DFT results

| Formula | Symmetry | Case | expt. | Theory | Remark | Result |
|---|---|---|---|---|---|---|
| K4ZnAs2 | R-3m | +1% biaxial strain in the (0001) plane | - | PET-MAD-S 1.6 (machine-learned potential) | - | energy relative to the unstrained cell 0.928 meV/atom; mean in-plane stress, positive in tension 0.400 GPa |
| Ag2 Sc1 | I4/mmm | in the ScCu2 lattice | - | GGA-PBEsol | - | mean distance to the nearest neighbour 2.678 Å; mean distance from the Ag site to its 10 nearest neighbours 2.692 Å |
| oldhamite (CaS) | - | at 4 gigapascals | CaS (Fm-3m) at ambient pressure: bulk modulus = 64 GPa | GGA-PBEsol | - | bulk modulus 78 GPa |
| TiMoSi | P3m1 | - | - | PW91 | - | density of states within about 0.2 eV of the Fermi level 0.625 states/eV per atom; mean Fermi velocity 3.164 10⁵ m/s |
| antiperovskite MgCNi3 | - | -3% equibiaxial strain in (001) | unstrained MgCNi3 (perovskite, Pm-3m): band gap = 0 eV (a metal, no gap) | LDA | - | calculated band gap 0.0 eV |
| cuprite (Cu2O) | - | at 12 gigapascals | Cu2O (Pn-3m) at ambient pressure: volume = 12.96 Å³/atom (diffraction) | rigid-ion Morse (force field) | - | volume 12 Å³/atom |
| W2Si3 | I4/mmm | - | - | LAK | doubtful: it includes the strain energy of another functional's geometry | formation energy 0.1 eV/atom |
| chalcopyrite CuInS2 | I-42d | - | Debye temperature = 264 K (bulk) | PET-OMAD-S (machine-learned potential) | - | elastic constant C44 34.84 GPa; Poisson's ratio (Hill average) 0.360; longitudinal speed of sound in a polycrystal 4.597 km/s; transverse speed of sound in a polycrystal 2.151 km/s; elastic Debye temperature 262.2 K |
| chalcopyrite LiGaTe2 | - | - | - | GGA-PBEsol | - | elastic constant C33 41.48 GPa; elastic constant C44 18.40 GPa; Poisson's ratio (Hill average) 0.316; longitudinal speed of sound in a polycrystal 3.133 km/s; transverse speed of sound in a polycrystal 1.626 km/s; elastic Debye temperature 175.6 K |
| KYS2 | R-3m | - | - | GGA-PBEsol | - | elastic Debye temperature 347.4 K |
| L10 AgPd | P4/mmm | - | - | EAM (force field) | - | volume 16 Å³/atom |
| zinc-blende AlP | - | -1.6% equibiaxial strain in (110) | unstrained AlP (zincblende, F-43m): thermal conductivity = 90 W/(m K) (298 K) | GGA-PBEsol | - | lowest optical phonon at the zone centre (negative if imaginary) 442.9 cm⁻¹; mean lattice thermal conductivity at 300 K 84.80 W/(m K); mean lattice thermal conductivity at 300 K with a single isotope of each element 84.80 W/(m K) |
| La2 O2 Se1 | P-3m1 | [0001] axis strained uniaxially by +0.75% | unstrained La2 O2 Se1 (P-3m1): volume = 20.44 Å³/atom (diffraction) | GGA-PBEsol | - | volume 20 Å³/atom |
| C3 Ta2 Zr1 | Immm | - | - | GGA-PBE | - | volume 12 Å³/atom |
| Pb2 S3 Sn1 | P-3m1 | - | - | PET-OMAD-S (machine-learned potential) | - | shear modulus (Hill average) 25.35 GPa; Young's modulus (Hill average) 65.58 GPa; elastic constant C11 86.52 GPa; elastic constant C12 27.68 GPa; elastic constant C13 44.59 GPa; elastic constant C33 68.99 GPa |
| TiW2 | I4/mmm | - | - | GGA-PBE | - | volume 16 Å³/atom |
| In3 La1 | Pm-3m | [110] axis strained uniaxially by +3% | - | PBE+D3(BJ) | - | volume 27 Å³/atom |
| As3 Na1 | R-3m | - | - | WC | - | calculated band gap 0.0 eV |
| hexagonal WC | P-6m2 | at 7.5 GPa | WC (P-6m2) at ambient pressure: volume = 10.38 Å³/atom (diffraction) | RPBE | - | volume 10 Å³/atom |
| bcc Rb | - | at 4 gigapascals | Rb (Im-3m) at ambient pressure: bulk modulus = 3.06 GPa | GGA-PBEsol | - | bulk modulus 14 GPa |
| Heusler TiNi2Ga | - | - | - | PET-OMAD-S (machine-learned potential) | without LO-TO splitting | highest zone-center phonon frequency 250 cm-1 |
| w-AlN | - | -1.5% equibiaxial strain in (0001) | unstrained AlN (wurtzite, P63mc): band gap = 6.2 eV (298 K) | GGA-PBEsol | - | calculated band gap 4.4 eV |
| AlB2-type ZrB2 | P6/mmm | -1.6% equibiaxial strain in (11-20) | - | PET-OMat-S (machine-learned potential) | - | lowest optical phonon at the zone centre (negative if imaginary) 460.7 cm⁻¹ |
| wurtzite ZnS | - | - | electron mass = 0.28 m_e (experimental value quoted from Madelung's 1992 compilation) | GGA-PBEsol | - | mean electron effective mass 0.17 m_e |
| TaWC | P3m1 | on the lattice of TaNbC | - | BLYP+SOC | - | calculated band gap 0.0 eV |
| Ni3N | P6322 | - | - | GGA-PBE | - | density of states within about 0.2 eV of the Fermi level 0.598 states/eV per atom |
| rock-salt MgSe | Fm-3m | shear strain of +3.6% between the [110] and [001] directions | unstrained MgSe (zincblende, F-43m): band gap = 4.0 eV | PBE0@PBE | - | calculated smallest direct gap 4.048 eV |
| Cl1 F3 Rb4 | Pm-3m | - | - | PBEsol+D3 | - | volume 26 Å³/atom |
| Y2HfB6 | R-3m | - | - | PET-OMAD-S (machine-learned potential) | - | shear modulus (Hill average) 170.4 GPa; Young's modulus (Hill average) 388.8 GPa; highest zone-centre vibration of the computed cell 708.9 cm⁻¹; energy of mixing from YB2 and HfB2 in the P6/mmm structure 16.84 meV/atom; Poisson's ratio (Hill average) 0.141; longitudinal speed of sound in a polycrystal 7.616 km/s |
| zinc-blende CdS | F-43m | - | CdS (phase not stated): electron mass = 0.2 m_e (isotropic) | GGA-PBE | - | mean electron effective mass 0.12 m_e |
| Cd1 Mg1 Se2 | P-4m2 | - | - | PET-MAD-S 1.6 (machine-learned potential) | - | bulk modulus 48 GPa |
| CsNaCl2 | P4/mmm | - | - | LDA | - | volume 32 Å³/atom |